DFT results

| crystal | space group | system | functional | remark | theoretical band-gap energy [eV] | expt. |
|---|---|---|---|---|---|---|
| MgZnO2 | Cm | +3% biaxial strain in the (001) plane | HSE06@PBE | - | 3.5 | Mg0.5Zn0.5O (alloy): band gap 4.5 eV (film) |
| Li2GeTeO6 | R3 | +1% biaxial strain in the (0001) plane | LAK | - | 2.7 | unstrained Li2GeTeO6 (R3): band gap 4.65 eV (powder, diffuse reflectance) |
| Ni6SiSe2 | I4mm | - | DFT-PBEsol | - | 0.0 | - |
| BaFCl | P4/nmm, No. 129 | - | HSE06@PBE | - | 6.8 | - |
| Cd5SeTe4 | R3m | -2.4% biaxial strain in the (0001) plane | DFT-PBEsol | - | 0.3 | unstrained Cd5SeTe4 (alloy, F-43m): band gap 1.43 eV (photoluminescence) |
| TiMoN2 | Cc, No. 9 | - | optB88-vdW | - | 0.0 | - |
| Cd4ZnSe4Te | R3m, No. 160 | ε = +2% along [0001], all other strain components zero | HSEsol | - | 0.5 | - |
| ScYN2 | C2/m | on the lattice of ScInN2 | DFT-PBEsol | - | 0.0 | - |
| InGaAsSb | Pmm2, No. 25 | - | SCAN | - | 0.0 | - |
| HfSSe | P-3m1, No. 164 | P-3m1-type order, 25% pairs of dissimilar atoms | optB88-vdW | - | 0.8 | - |
| SnGe3O8 | C2/m | - | DFT (r2SCAN) | - | 1.5 | - |
| anatase TiO2 | - | at 2 GPa | hybrid DFT (HSE06) | - | 3.6 | TiO2 (anatase, I41/amd) at ambient pressure: band gap 3.2 eV |
| YTi4Cu3O12 | Im-3, No. 204 | - | DFT-PBEsol | - | 0.0 | - |
| B-Ta2O5 | C2/c | +2.25% biaxial strain in the (010) plane | DFT (r2SCAN) | - | 3.4 | unstrained Ta2O5 (phase not stated): band gap 3.9 eV |
| ScN | P63/mmc | - | GW (G0W0 from PBE) | - | 1.6 | ScN (Fm-3m): band gap 0.9 eV |
| PdMn | P-3m1 | - | DFT-PBE | doubtful | 0.0 | PdMn (P4/mmm): band gap 0 eV (metallic, no gap) |
| Ta2WS6 | Cm, No. 8 | (001)-plane biaxial strain: +2% | PW91 | - | 0.0 | - |
| LaYO3 | P3m1, No. 156 | (0001)-plane biaxial strain: -1.2% | HSE06@PBE | - | 6.0 | - |
| Fe2Co3Ni3 | P4mm, No. 99 | - | RPBE | - | 0.0 | - |
| Ca3Zn4As4 | Immm, No. 71 | - | DFT-PBE | - | 0.0 | - |
| AlPS4 | I222, No. 23 | (001)-plane biaxial strain: +1.6% | hybrid DFT (HSE06) | - | 3.5 | - |
| Ca2TiCrO6 | P4/mmm, No. 123 | - | HSE03 | - | 0.0 | - |
| Pb2TiO4 | I4/mmm | - | DFT (LDA) | - | 1.2 | - |
| Pb3Zr2Se7 | I4/mmm | - | DFT (LDA) | - | 0.0 | - |
| AgCuZrS3 | Cmcm, No. 63 | - | HSEsol | - | 1.4 | - |
| wurtzite InN | P63mc | - | hybrid DFT (HSE06) | - | 0.6 | band gap 0.69 eV |
| FeVO4 | F222, No. 22 | lattice parameters set to FeNbO4 values | DFT-PBEsol | - | 0.0 | unstrained FeVO4 (P-1): optical gap 2.1 eV |
| monoclinic InSe | - | - | DFT-PBEsol | - | 0.5 | InSe (phase not stated): band gap 1.26 eV |
| PbAs2O6 | P-31m | - | HSE06@PBE | - | 3.4 | - |
| NiO | R-3m, No. 166 | under uniaxial strain of -2.4% in the [0001] direction | DFT (LDA) | - | 0.4 | unstrained NiO (R-3m): band gap 4.0 eV (powder, O K-edge x-ray emission and absorption) |
| BaPb2Zr3O9 | Amm2, No. 38 | - | HSE06@PBE | - | 4.5 | - |
| In2SeS | P3m1 | at 6 GPa | HSE06@PBE | - | 1.5 | - |